Calculated properties

MnLiCs2H6 (P-3m1); DFT (PBEsol) (remark: without LO-TO splitting); ω_max(Γ): 1592 cm^-1
VTaSSe3 (P3m1); r2SCAN+rVV10; magnetic moment: 0.20 μB/atom
CuWBa2O6 (I4/mmm); PET-OMat-S (machine-learned potential); atomic volume: 14.1 Å³ per atom [experiment: CuWBa2O6 (I4/m): volume = 13.37 Å³/atom (diffraction)]
Ti5Co4Pt (P4/mmm); EAM (force field) (remark: doubtful: it relaxed to a cell whose proportions differ from the given one's by over 8%); stiffness matrix element C44: 88.84 GPa; VRH Poisson's ratio: 0.371
Y2OS2 (P4/nmm), lattice fixed to that of Bi2OS2; HSE06+D3(BJ); stiffness matrix element C33: 121.2 GPa; stiffness matrix element C44: 2.46 GPa; VRH Poisson's ratio: 0.368
Sc2GeO5 (C2/c), +1% axial strain in the [010] direction; DFT (PBEsol); E(ε) − E(0): 0.693 meV per atom; σ_uniaxial (tensile > 0): 1.772 GPa
Zn2PtGe (P63/mmc), biaxially strained by -3% in the (0001) plane; DFT (PBEsol); DOS within ~0.2 eV of EF: 0.212 states/eV per atom; E(ε) − E(0): 32.70 meV per atom; average of the two in-plane principal stresses (tension taken as positive): -11.65 GPa
Zr2HfSiC4 (P3m1), P = 2.5 GPa; DFT (r2SCAN); effective mass of electrons: 0.54 m_0
CoRh4Si2 (R-3m); DFT (r2SCAN); enthalpy of formation: -0.59 eV atom⁻¹
Ca2Ti2As2OCl2 (I4/mmm), +1.5% biaxial strain in the (001) plane; hybrid DFT (HSE06); largest on-site spin moment: 0.888 μB
B2 AlPd (Pm-3m), -0.5% axial strain in the [111] direction; hybrid DFT (HSE06); calculated bandgap: 0.00 eV
HfBaAs2 (P63/mmc); SCAN; calculated bandgap: 0.00 eV